{"compound": "Ti2ReGa2", "space_group": "P4/mbm, No. 127", "method": "PBEsol", "computed band gap Eg [eV]": 0.00}
{"compound": "ScNi2", "space_group": "Fd-3m, No. 227", "system": "at 5 GPa", "method": "r2SCAN", "electronic density of states near the Fermi level (within about 0.2 eV) [states/eV per atom]": 0.643}
{"compound": "V4TiC5", "space_group": "R-3m, No. 166", "system": "at 3 GPa", "method": "r2SCAN", "volume per atom [Å³ per atom]": 9.0}
{"compound": "Mo2As3", "space_group": "C2/m, No. 12", "method": "r2SCAN", "length of lattice vector a [Å]": 13.39, "cell parameter along the b axis [Å]": 3.278, "c lattice constant [Å]": 9.659, "crystal density [g/cm³]": 7.940, "mean NN distance [Å]": 2.508, "lattice angle β of the conventional cell [degrees]": 124.7, "measured": "b = 3.235, c = 9.643 Å (quoted from ICSD 43184, on the paper's own axes)"}
{"compound": "Mg2Fe3Ga", "space_group": "R-3m", "method": "r2SCAN", "volume per atom [Å³ per atom]": 14.9}
{"compound": "Cu2CoGeSe4", "space_group": "I-42m", "method": "r2SCAN", "remark": "not the ground state", "crystal density [g/cm³]": 5.591, "mean NN distance [Å]": 2.394, "length of lattice vector a [Å]": 5.547, "c lattice constant [Å]": 11.09, "mean bond length between the Co site and its 4 nearest neighbours [Å]": 2.414, "measured": "density = 5.55 g/cm³ (tetragonal)"}
{"compound": "Ru3In2B2", "space_group": "Cmmm, No. 65", "method": "PET-MAD-S 1.6 (machine-learned potential)", "volume per atom [Å³ per atom]": 13.1}
{"compound": "hexagonal Mn3Sn", "space_group": "P6_3/mmc, No. 194", "method": "BEEF-vdW", "magnetic moment per atom [μB/atom]": 2.34}
{"compound": "ordered In0.5Ga0.5P", "space_group": "P3m1, No. 156", "system": "(0001) plane strained biaxially by -3%", "method": "LDA", "computed direct band gap [eV]": 0.586, "measured": "unstrained In0.5Ga0.5P (alloy, F-43m): band gap = 1.92 eV (298 K, totally disordered alloy, near 1:1 Ga:In)"}
{"compound": "BaFe4InO7", "space_group": "F-43m, No. 216", "method": "MACE-MPA-0 (machine-learned potential)", "remark": "not the ground state", "volume per atom [Å³ per atom]": 14.6}
{"compound": "Zn2PbTe4", "space_group": "I-42m, No. 121", "system": "in the Zn2GeTe4 lattice", "method": "PBEsol", "computed band gap Eg [eV]": 0.00}
{"compound": "RaSrBiSbO6", "space_group": "F-43m, No. 216", "method": "MS-PBEl", "heat of formation [eV/atom]": -1.91}
{"compound": "potassium trisulfide", "space_group": "Cmc2_1, No. 36", "system": "+1.6% axial strain in the [100] direction", "method": "PBEsol", "volume per atom [Å³ per atom]": 26.3, "measured": "unstrained K2S3 (Cmc21): volume = 27.08 Å³/atom (diffraction)"}
{"compound": "CaAu4Pt2", "space_group": "I4/mmm, No. 139", "method": "PET-OMAD-S (machine-learned potential)", "remark": "without LO-TO splitting", "maximum zone-center phonon frequency (no LO-TO splitting) [cm⁻¹]": 197}
{"compound": "CoNiSn", "space_group": "F-43m, No. 216", "method": "PET-OMat-S (machine-learned potential)", "remark": "not the ground state", "compression modulus [GPa]": 118}
{"compound": "Sb3Ga3N5As", "space_group": "P3m1, No. 156", "system": "(0001) plane strained biaxially by +0.5%", "method": "r²SCAN+rVV10", "computed band gap Eg [eV]": 0.00}
{"compound": "Hf3Co2Ir2Si5", "space_group": "Pmm2", "method": "MACE-MPA-0 (machine-learned potential)", "compression modulus [GPa]": 168}
{"compound": "Ba2CuInO3S", "space_group": "P4/nmm, No. 129", "method": "PBEsol", "computed band gap Eg [eV]": 0.54}
{"compound": "ZrMn4In", "space_group": "F-43m", "system": "spins parallel", "method": "PBEsol", "electronic density of states near the Fermi level (within about 0.2 eV) [states/eV per atom]": 1.310, "spin polarization P close to the Fermi level [%]": 45.26, "maximum local spin moment [μ_B]": 0.577}
{"compound": "ordered In0.5Al0.5Te", "space_group": "I4/mcm, No. 140", "method": "r2SCAN", "remark": "doubtful: this method may have relaxed the cell to another structure than the given one", "electron effective mass [mₑ]": 0.40}
{"compound": "Ba6Ni5O15", "space_group": "R32, No. 155", "method": "HSE06", "maximum local spin moment [μ_B]": 1.729}
{"compound": "stannite-type copper cadmium tin selenide", "method": "PBEsol+D3(BJ)", "computed band gap Eg [eV]": 0.00, "measured": "band gap = 0.9 eV (stannite, 298 K)"}
{"compound": "TiNiSi2", "space_group": "Pmn2_1, No. 31", "method": "r2SCAN", "electronic density of states near the Fermi level (within about 0.2 eV) [states/eV per atom]": 0.346}
{"compound": "BeZnSeTe", "space_group": "Pmm2, No. 25", "method": "PBEsol", "volume per atom [Å³ per atom]": 22.1}
{"compound": "KAg3CdC6N6", "space_group": "P312, No. 149", "system": "+1.5% biaxial strain in (0001), no Poisson relaxation", "method": "PBEsol", "hole effective mass (harmonic mean over directions) [mₑ]": 0.873, "E_strained − E_unstrained [meV per atom]": 0.634, "mean in-plane stress (negative in compression) [GPa]": 0.510}
{"compound": "IrTl2PO8", "space_group": "Cmmm", "method": "r²SCAN+SOC", "magnetic moment per atom [μB/atom]": 0.12}
{"compound": "PtCo2NiGe4", "space_group": "Pm", "method": "MACE-MPA-0 (machine-learned potential)", "volume per atom [Å³ per atom]": 14.2}
{"compound": "LiAs3O8", "space_group": "C2/m", "method": "PBEsol+U", "computed band gap Eg [eV]": 1.53}
{"compound": "Zr2MnIn", "space_group": "P4/mmm, No. 123", "method": "vdW-DF2", "heat of formation [eV/atom]": -0.16}
{"compound": "ordered Si0.5Sn0.5", "space_group": "P6_3mc, No. 186", "method": "LDA", "computed direct band gap [eV]": 0.226}
{"compound": "Cd3Be2Se4Te", "space_group": "R3m", "method": "HISS", "volume per atom [Å³ per atom]": 24.9}
{"compound": "EuAgAl3", "space_group": "I4mm, No. 107", "method": "r2SCAN", "remark": "without LO-TO splitting", "maximum zone-center phonon frequency (no LO-TO splitting) [cm⁻¹]": 331}